Formula	Space group	System	Theory	Remark	Result	measured
triclinic NbGaSi₂₂O₄₈	P1	-	r2SCAN+rVV10	-	total magnetic moment per atom 0.0 μB/atom	-
YbCoGe2	Cmcm	-	r2SCAN	-	cell volume per atom 18 Å^3/atom	-
monoclinic Cs₂SiTe₃	C2/m	-	PBEsol	-	total magnetic moment per atom 0.0 μB/atom	-
C15 Mo₂Hf	-	-	r2SCAN	-	calculated band gap Eg 0.0 eV	Mo2Hf (Laves): band gap 0 eV (a metal, no gap)
Rh4Ti3Te4	I-42m	-	RPBE	-	ΔE_H (RPBE) -0.65 eV	-
rhombohedral Pd₃CaO₇	R3̄	-	r2SCAN+rVV10	-	shear modulus G 35 GPa; elastic modulus 93 GPa	-
trigonal CuNi₃Ti	P3̄m1	(0001) surface plane, slab: large	RPBE	-	ΔE_H (RPBE) -0.29 eV; E_ads of OH (RPBE) 0.13 eV; RPBE adsorption energy of H relative to that of OH -0.42 eV	-
monoclinic V₂O₅ (divanadium pentoxide)	C2/m	-	r2SCAN+D4	-	bulk modulus B0 55 GPa	V2O5 (Pmmn): bulk modulus 50 GPa
monoclinic TaErCa₂O₆	Pc	-	HSE06	4f moments left out	total magnetic moment per atom 0.0 μB/atom	-
hexagonal Al₅O₈	P6₃mc	-	r2SCAN	-	density ρ 3.67 g/cc; ΔE vs. competing phases 111 meV/atom; cohesive energy per atom 6.20 eV/atom; density of states at the Fermi energy 0.34 per eV per atom	-
tetragonal Ni₄ThSrGe₂As₂	P4/mmm	-	r2SCAN	-	cell volume per atom 17 Å^3/atom	-
monoclinic V₇LiO₁₆	Pm	-	r2SCAN+U	the magnetic order is undecided	total magnetic moment per atom 0.2 μB/atom	-
triclinic Fe₂Si₄O₁₁	P1̄	-	r2SCAN+U	-	shear modulus G 28 GPa; elastic modulus 72 GPa	-
rhombohedral Ba₆BiAlB₆O₁₈	R3̄	(32̄1̄2) surface plane	r2SCAN+rVV10	-	electron affinity at the semilocal level 0.63 eV; ionisation energy I at the semilocal level 4.77 eV	-
tetragonal Ni₈Co	I4/mmm	-	r2SCAN	-	bulk modulus B0 223 GPa	-
L12 Pt₃Mg	-	-	r2SCAN	-	cell volume per atom 15 Å^3/atom	Pt3Mg (P4/mmm): volume 14.00 Å³/atom (diffraction)